When unstrained AlN (wurtzite, P63mc) is measured, the band gap is 6.02 eV (298 K). DD-r²SCANH predicts that wurtzite AlN [P6₃mc, No. 186] ([0001] axis strained uniaxially by -1%) has a theoretical band gap of 6.54 eV.

r2SCAN gives PdAuO₂ [R-3m, No. 166] an ab-plane ρ × λ of 9.765 10⁻¹⁶ Ω m² and a product of resistivity and electron mean free path along the c direction of 20.29 10⁻¹⁶ Ω m².

r2SCAN predicts that Sr₅MgS₆ [C2/m, No. 12] ([010] axis strained uniaxially by -1.2%) (remark: without LO-TO splitting) has a highest Γ-point phonon frequency of 268 1/cm.

r2SCAN gives TaZrN₂ [P-62m, No. 189] (cell parameters taken from TaNbN₂) an average nearest-neighbour interatomic distance of 2.219 angstrom and a mean Zr-site bond distance (CN = 6) of 2.234 angstrom.

r2SCAN predicts that Ga₅P₃As₂ [Cm, No. 8] (P = 3 GPa) has an atomic volume of 20.5 Å3/atom.

MACE-MPA-0 (machine-learned potential) predicts that TiNi₂Si [Fm-3m, No. 225] has an incompressibility of 185 GPa.

r²SCAN+rVV10 gives K₂GaYO₄ [P2/m, No. 10] (remark: doubtful) a direction-averaged hole mass mh (harmonic mean) of 1.102 mₑ.

rev-vdW-DF2 predicts that SrAg2SiS3Se [P1] has a direction-averaged hole mass mh (harmonic mean) of 0.370 mₑ.

MACE-MPA-0 (machine-learned potential) gives HfGe2 [Cmcm] (-2% uniaxial strain along [001]) a lowest optical phonon frequency at Γ (imaginary shown as negative) of 72.29 1/cm.

r2SCAN gives VMoGe₄ [C2/m, No. 12] a lowest optical phonon frequency at Γ (imaginary shown as negative) of 139.1 1/cm.

When unstrained SrCu2SiS4 (P3121) is measured, the band gap is 3.04 eV (powder, 295 K, diffuse reflectance). HSE06 predicts that SrCu₂SiS₄ [I-42m, No. 121] (biaxial ε∥ = +3.6%, (001) plane) has a theoretical band gap of 2.11 eV.

In experiments on unstrained Si3N4 (P63/m), the electronic permittivity is 4. In experiments on unstrained Si3N4 (β, P63/m), the refractive index is 2.05 (at 589 nm, least principal value). PBEsol predicts that beta-Si₃N₄ ([11-20] axis strained uniaxially by -2.25%) has a lowest optical phonon frequency at Γ (imaginary shown as negative) of 164.8 1/cm, an average high-frequency dielectric constant of 4.312 and a directionally averaged long-wavelength refractive index of 2.076.

HSE06 predicts that Ga₂C [P-3m1, No. 164] has an atomic volume of 12.9 Å3/atom.

r2SCAN gives La₄Rh₄AgAu [C2/m, No. 12] a N(E) within ~0.4 eV of EF of 0.584 states/eV per atom, a Hill shear modulus of 16.61 GPa, a Hill Young's modulus EH of 46.72 GPa, an ω_max(Γ) of the simulation cell of 166.8 1/cm, a mixing enthalpy with respect to Cmmm La₂Rh₂Au and Cmmm La₂Rh₂Ag of 0.286 meV/atom and a Poisson's ratio (Voigt–Reuss–Hill average) of 0.406.

PBEsol predicts that MgSc₂SiO₆ [R-3, No. 148] (remark: without LO-TO splitting) has a highest Γ-point phonon frequency of 740 1/cm.

PBEsol gives Sn₂Cd₂SSe₃ [R3m, No. 160] (cell parameters taken from Sn₂Ge₂SSe₃) (remark: doubtful: it relaxed to a cell whose proportions differ from the given one's by over 8%) a N(E) within ~0.2 eV of EF of 0.046 states/eV per atom.

PBEsol predicts that Mg₂HgGe [Fm-3m, No. 225] has an atomic volume of 19.7 Å3/atom.

PBEsol+DMFT predicts that CrPd₄Au [Pmmm, No. 47] has a largest local d moment surviving at long times in the paramagnet of 4.249 Bohr magnetons and an instantaneous d-shell moment (maximum over sites) of 4.350 Bohr magnetons.

As measured, unstrained ZrSiO4 (zircon, I41/amd) has a thermal conductivity of 5.02 W/(m K) (ceramic, 298 K), a thermal conductivity of 4.01 W/(m K) (single crystal, in the basal plane, 318.7 K, natural crystal with some impurity) and a thermal conductivity of 4.05 W/(m K) (single crystal, along c, 311 K, natural mineral, high vacuum apparatus). r2SCAN predicts that zircon (ZrSiO₄) (biaxial ε∥ = +2%, (110) plane) has a lowest optical phonon frequency at Γ (imaginary shown as negative) of 150.1 1/cm, a mean phonon thermal conductivity κph at a temperature of 300 K of 17.94 W m⁻¹ K⁻¹, a lattice thermal conductivity perpendicular to the c axis at 300 K of 17.54 W m⁻¹ K⁻¹, a κL,c(300 K) of 18.74 W m⁻¹ K⁻¹ and a directionally averaged lattice thermal conductivity at 300 K without isotope scattering of 18.25 W m⁻¹ K⁻¹.

HSE06 predicts that Ag₂TiInO₄ [C2/m, No. 12] (remark: not the ground state) has a largest local magnetic moment (spin contribution) of 0.766 Bohr magnetons.

r2SCAN predicts that Cd₃ZnO₄ [I4/mmm, No. 139] has an atomic volume of 12.3 Å3/atom.

HISS predicts that BaMg₂InGa [Fmm2, No. 42] has an atomic volume of 28.0 Å3/atom.

r2SCAN gives Zr₄Mo [I4/m, No. 87] a bulk resistivity at room temperature of 69.5 μΩ cm.

optB88-vdW gives Na₂PbSnCl₆ [R3, No. 146] (remark: doubtful: it includes the strain energy of another functional's geometry) an E_f of -1.60 eV per atom.

HSE06 gives Ge₂Si [P-3m1, No. 164] (biaxial ε∥ = +0.75%, (0001) plane) a theoretical Eg (direct) of 1.092 eV.

PBEsol gives Al5P3AsSb [R3m] an atomic volume of 22.5 Å3/atom.

PBEsol gives Ga₂NP [P3m1, No. 156] (remark: doubtful: the average over energy may be far from the value at the Fermi level itself, and can even change the other way) a N(E) within ~0.2 eV of EF of 0.086 states/eV per atom.

TM gives LaC₃O₆H₃ [R3m, No. 160] an atomic volume of 10.5 Å3/atom.

In the lab, GeO2 (rutile, P42/mnm) shows a band gap of 4.68 eV. HSE06 predicts that GeO₂ [P1, No. 1] has a theoretical Eg (direct) of 5.740 eV.

In the lab, unstrained NbC (Fm-3m) shows a volume of 11.16 Å³/atom (diffraction). PBEsol gives rock-salt NbC [Fm-3m, No. 225] (biaxial ε∥ = -1%, (110) plane) an atomic volume of 10.9 Å3/atom.

HSE06 gives Mg2Pd3Sb [P-3m1] (+1.2% biaxial strain in the (0001) plane) a lowest optical phonon frequency at Γ (imaginary shown as negative) of 67.23 1/cm.

In experiments on BaTiO3 (R3m), the bulk modulus is 124 GPa (rhombohedral perovskite, 175 K, high-pressure neutron powder diffraction). r2SCAN gives rhombohedral BaTiO₃ an incompressibility of 118 GPa.